1. MoS2, sheet, +3% biaxial strain in its plane: PET-MAD-S 1.6 (machine-learned potential) lowest ω$_{opt}$(Γ) (< 0 if imaginary) 252.1 1/cm
2. SrSc$_{2}$TiO$_{6}$ [No. 146]: MACE-MPA-0 (machine-learned potential) lowest ω$_{opt}$(Γ) (< 0 if imaginary) 97.08 1/cm
3. In$_{4}$GaAl$_{2}$As$_{7}$ [No. 160]: MACE-MPA-0 (machine-learned potential) lowest ω$_{opt}$(Γ) (< 0 if imaginary) 25.12 1/cm
4. ordered SrHf$_{0.5}$Ti$_{0.5}$O$_{3}$ [No. 87]: GGA-PBEsol lowest ω$_{opt}$(Γ) (< 0 if imaginary) -26.76 1/cm, mean clamped-ion dielectric constant 5.251, static refractive index n(0) averaged over directions 2.292, n$_{e}$ − n$_{o}$ 0.018
5. Zr$_{3}$C$_{2}$ [No. 194]: GGA-PBE lowest ω$_{opt}$(Γ) (< 0 if imaginary) -26.28 1/cm
6. Fe$_{3}$Pt$_{2}$Pd$_{3}$Ag$_{4}$ [No. 10]: EAM (force field) (remark: not the ground state) lowest ω$_{opt}$(Γ) (< 0 if imaginary) 58.02 1/cm
7. ThAu2 [P6/mmm]: r²SCAN lowest ω$_{opt}$(Γ) (< 0 if imaginary) 61.33 1/cm
8. ordered Hf$_{0.25}$Zr$_{0.75}$S$_{2}$ [No. 215]: DFT-LDA lowest ω$_{opt}$(Γ) (< 0 if imaginary) 19.86 1/cm
9. HgMnS$_{2}$ [No. 156], lattice parameters set to HgZnS$_{2}$ values: GGA-PBE lowest ω$_{opt}$(Γ) (< 0 if imaginary) 35.13 1/cm
10. In4PAs3 [I-42m]: GGA-PBE lowest ω$_{opt}$(Γ) (< 0 if imaginary) 53.05 1/cm
11. Ga$_{2}$SeTe$_{2}$, sheet: PET-OMAD-S (machine-learned potential) lowest ω$_{opt}$(Γ) (< 0 if imaginary) -74.20 1/cm
12. ordered Cs$_{0.5}$Na$_{0.5}$I [No. 164]: GGA-PBE lowest ω$_{opt}$(Γ) (< 0 if imaginary) 42.31 1/cm, mean clamped-ion dielectric constant 3.055, static refractive index n(0) averaged over directions 1.748
13. SbAlPAs [No. 156]: DFT-LDA lowest ω$_{opt}$(Γ) (< 0 if imaginary) 36.80 1/cm
14. Mg$_{3}$PSb [No. 156], under 2 GPa: GGA-PBEsol lowest ω$_{opt}$(Γ) (< 0 if imaginary) 116.4 1/cm
15. 2H-WSe$_{2}$, biaxial ε$_{∥}$ = +1.5%, (0001) plane: PBE+D3(BJ) lowest ω$_{opt}$(Γ) (< 0 if imaginary) 24.97 1/cm, mean clamped-ion dielectric constant 13.19
16. ZrSe$_{2}$ [No. 164]: CHGNet 0.3.0+D3(BJ) (machine-learned potential) lowest ω$_{opt}$(Γ) (< 0 if imaginary) 114.3 1/cm
17. LiCNi$_{3}$ [No. 221]: MACE-MPA-0 (machine-learned potential) lowest ω$_{opt}$(Γ) (< 0 if imaginary) 116.1 1/cm
18. TiAgCu$_{2}$ [No. 225]: GGA-PBE lowest ω$_{opt}$(Γ) (< 0 if imaginary) 141.5 1/cm
19. ordered ZnS$_{0.5}$Se$_{0.5}$ [No. 156], biaxially strained by +2% in the (0001) plane, cell otherwise fixed: GGA-PBE lowest ω$_{opt}$(Γ) (< 0 if imaginary) 62.29 1/cm
20. ilmenite-type ZnSnO$_{3}$, biaxially strained by +1.5% in the (0001) plane, cell otherwise fixed: GGA-PBEsol lowest ω$_{opt}$(Γ) (< 0 if imaginary) 103.1 1/cm
21. wurtzite AlSb: RPBE+D3 lowest ω$_{opt}$(Γ) (< 0 if imaginary) 46.73 1/cm
22. ordered TiSi$_{0.5}$Ge$_{0.5}$ [No. 47]: PET-OMat-S (machine-learned potential) lowest ω$_{opt}$(Γ) (< 0 if imaginary) 87.14 1/cm
23. HfSiGe2 [P-4m2]: GGA-PBEsol lowest ω$_{opt}$(Γ) (< 0 if imaginary) -38.54 1/cm
24. ordered PbZr$_{0.5}$Ti$_{0.5}$O$_{3}$ [No. 99]: GGA-PBE lowest ω$_{opt}$(Γ) (< 0 if imaginary) 46.06 1/cm, mean clamped-ion dielectric constant 6.168, static refractive index n(0) averaged over directions 2.484, n$_{e}$ − n$_{o}$ -0.083; vs experimental value: PbZr0.5Ti0.5O3 (alloy, P4mm): refractive index = 2.54 (film, ellipsometry at 633 nm); PbZr0.5Ti0.5O3 (perovskite, P4mm): electronic permittivity = 5.64 (film, spectroscopic ellipsometry)